[PBEsol, Reuss's bound at 300 K] InCd2Pd2 in P4/mbm: PBEsol Reuss bulk modulus K_R at 300 K = 100 GPa
[r2SCAN+rVV10] Cu2Ca2Cl in P6_3/mmc: ħω_p (largest principal component) = 5.11 eV, plasma frequency anisotropy (ω_p,max − ω_p,min) = 4.37 eV
[r2SCAN, for the best-conducting or the mean polarisation] Mg6AuGa2 in P-62m: energy of the first plasmon for the polarisation of highest conductivity or averaged over polarisations = 11.35 eV
[r2SCAN meta-GGA] Lu4(BO3)2(CO3)3 in C2/c (remark: without LO-TO splitting): ω_max(Γ) = 1618 cm^-1
[HSE06 hybrid DFT] ReKP2 in P6_3/mmc: computed lowest direct bandgap = 1.42 eV
[r2SCAN+rVV10] MgBa2Cl6 in I4/mmm: net magnetization = 0.0 Bohr magnetons per atom
[HSE06+D3] chalcopyrite silver gallium telluride: net magnetization = 0.0 Bohr magnetons per atom
[r2SCAN meta-GGA] AgNaI2 in Pmn2_1: volume = 40 Å3/atom
[r2SCAN+rVV10] AlBiCl6 in P2_1/c: ρ_calc = 3.28 g cm⁻³, signed distance to the hull of all other phases (positive above) = 7 meV atom⁻¹, cohesive energy = 3.30 eV per atom
[r2SCAN meta-GGA] NpHS in P-6m2: net magnetization = 0.0 Bohr magnetons per atom
[HSE06 hybrid DFT] KHSe in R3m: computed lowest direct bandgap = 3.79 eV
[GGA-PBEsol] AlIr2Ti2B2 in Cmmm: e-ph-limited resistivity at 300 K, minimised over current direction = 5.58 μΩ cm, electrical resistivity anisotropy ratio (max/min) = 32.74, square-wire resistivity ρ (w = 8 nm, T = 300 K) = 8.5 μΩ cm
[HSE06 hybrid DFT] CaB3C4N in Pmm2: computed lowest direct bandgap = 1.63 eV, ρ_calc = 2.15 g cm⁻³
[r2SCAN meta-GGA] Rb3(N3)F2 in C2/m: computed lowest direct bandgap = 4.50 eV
[linear response in PBEsol] AlTi2O in P6_3/mmc: electron-phonon coupling strength = 0.62
[r2SCAN meta-GGA] strontium carbonate (SrCO3) in P6_3mc: largest squared coupling factor of the longitudinal thickness mode = 8.9 %, d_33,max = 8.0 pC/N, largest e_33 over all crystal orientations = 0.62 C/m², highest longitudinal piezoelectric g constant = 131.0 mV m/N, hydrostatic piezoelectric coefficient d_h = 9.9 pC/N, largest shear piezoelectric strain constant = 5.1 pC/N
[DFT-LDA] Cd15Cu8Li6 in R-3m: computed bandgap energy = 0.0 eV
[r2SCAN meta-GGA] MgInCN3 in R3m: volume = 12 Å3/atom
[HSE06 hybrid DFT] ReGaBi2O8 in Pm: computed lowest direct bandgap = 3.86 eV
[HSE06 hybrid DFT] NaSbTe2 in Fdd2: computed lowest direct bandgap = 1.26 eV, ρ_calc = 5.08 g cm⁻³, signed distance to the hull of all other phases (positive above) = -25 meV atom⁻¹; vs observed: NaSbTe2 (alloy, Fm-3m): band gap 0.47 eV; NaSbTe2 (cubic, Fm-3m): density 5.24 g/cm³ (calculated from lattice parameters; quenched, metastable)
[HSE06 hybrid DFT] ZrRb2Se3 in Cmcm: computed bandgap energy = 2.1 eV
[HSE06 hybrid DFT] Na2H2SeS in Pmc2_1: computed bandgap energy = 3.8 eV
[r2SCAN meta-GGA] AlCaLi6Si in P3m1: ρ_calc = 1.43 g cm⁻³, signed distance to the hull of all other phases (positive above) = 47 meV atom⁻¹, cohesive energy = 2.38 eV per atom, electronic density of states at the Fermi level N(E_F) = 0.22 per eV per atom
[r2SCAN meta-GGA] AuLiNa in Fmmm: ρ_ph(300 K) along the best-conducting direction (r2SCAN) = 3.21 μΩ cm, ratio of the largest to the smallest principal resistivity calculated with r2SCAN = 3.84, Ziman resistivity ρ_e-ph at T = 77 K (r²SCAN) = 1.11 μΩ cm, r2SCAN phonon-limited TCR at 300 K = 0.362 % per K, r2SCAN Drude scattering time τ at 300 K = 21.3 fs, plasma energy ħω_p (r2SCAN) = 6.03 eV
[r2SCAN+rVV10] chromium hexafluoride (CrF6) in R-3: ρ_calc = 3.27 g cm⁻³, signed distance to the hull of all other phases (positive above) = -77 meV atom⁻¹, cohesive energy = 3.47 eV per atom
[r2SCAN meta-GGA] Ga5TlHg2Ac2 in P-4m2: volume = 24 Å3/atom
[GGA-PBE] Al2Ir3La in P6/mmm: computed bandgap energy = 0.0 eV
[r2SCAN meta-GGA] Zn2Rb3As3 in Amm2: volume = 31 Å3/atom
[r2SCAN meta-GGA] SnZrO3 in R3m: volume = 15 Å3/atom
[r2SCAN meta-GGA] Sm4O4Se3 in Amm2: electronic part of the relative permittivity (ε_el) = 7.50, min. optical phonon freq. (Γ point) = 49 cm^-1, maximum phonon frequency ω_max at Γ (with NAC) = 532 cm^-1, mean polar phonon frequency = 79 cm^-1
[r2SCAN meta-GGA] CsCl-type ZnY: formation energy = -0.4 eV per atom; vs observed: formation enthalpy -89.79 kJ/mol (powder, 298 K, zinc vapour pressure by dew point)
[GGA-PBEsol] ZnZr2C in P6_3/mmc: net magnetization = 0.0 Bohr magnetons per atom